{"formula": "NaCu3Hf2O6", "sg": "No. 193", "xc": "r2SCAN+U", "B0 [GPa]": 105}
{"formula": "ScFePt2", "sg": "No. 123", "xc": "DFT-r2SCAN", "B0 [GPa]": 177}
{"formula": "ScHf2Ta3C6", "sg": "C2/m", "xc": "DFT-r2SCAN", "B0 [GPa]": 279}
{"formula": "Ta2AuC", "sg": "No. 194", "xc": "DFT-PBEsol", "B0 [GPa]": 239}
{"formula": "PtGeS", "sg": "No. 29", "xc": "r2SCAN+rVV10", "B0 [GPa]": 154}
{"formula": "SnGeTe2", "sg": "No. 160", "xc": "DFT-r2SCAN", "B0 [GPa]": 18}
{"formula": "CaMgN", "sg": "C2/m", "xc": "DFT-r2SCAN", "B0 [GPa]": 43}
{"formula": "rhombohedral K2Sn2O3", "sg": "No. 166", "xc": "r2SCAN+rVV10", "B0 [GPa]": 36}
{"formula": "Zn4Se3S", "sg": "No. 215", "xc": "DFT-r2SCAN", "B0 [GPa]": 68}
{"formula": "PHF4", "sg": "No. 62", "xc": "r2SCAN+rVV10", "B0 [GPa]": 14}
{"formula": "Co3Ge2Sb", "sg": "No. 191", "xc": "DFT-r2SCAN", "B0 [GPa]": 169}
{"formula": "Ba2SrC6F5", "sg": "No. 156", "xc": "DFT-r2SCAN", "B0 [GPa]": 104}
{"formula": "orthorhombic Bi2SiO5", "sg": "No. 36", "xc": "DFT-r2SCAN", "B0 [GPa]": 75, "measured": "Bi2SiO5 (monoclinic ferroelectric, Cc): bulk modulus 69 GPa (300 K, high-pressure synchrotron powder XRD)"}
{"formula": "ScWC2", "sg": "No. 166", "xc": "DFT-r2SCAN", "B0 [GPa]": 270}
{"formula": "ZnCN2", "sg": "No. 122", "xc": "r2SCAN+rVV10", "B0 [GPa]": 81}
{"formula": "ZnBe3Te4", "sg": "No. 24", "xc": "DFT-r2SCAN", "B0 [GPa]": 57}
{"formula": "La4Ni5Cu2", "sg": "No. 10", "xc": "DFT-r2SCAN", "B0 [GPa]": 71}
{"formula": "RbSb3Se5", "sg": "No. 14", "xc": "r2SCAN+rVV10", "B0 [GPa]": 21}
{"formula": "Mn2Co4AlSi", "sg": "No. 166", "xc": "DFT-r2SCAN", "B0 [GPa]": 219}
{"formula": "SrPd2Al2", "sg": "No. 139", "xc": "DFT-r2SCAN", "B0 [GPa]": 71}
{"formula": "tetragonal BiOI", "sg": "No. 129", "xc": "DFT-r2SCAN", "B0 [GPa]": 26}
{"formula": "Pd5Au2In2", "sg": "No. 63", "xc": "DFT-r2SCAN", "B0 [GPa]": 157}
{"formula": "Y2O(TeO3)2", "sg": "No. 138", "xc": "DFT-r2SCAN", "B0 [GPa]": 110}
{"formula": "Ti2V2O9", "sg": "No. 15", "xc": "r2SCAN+U", "B0 [GPa]": 159}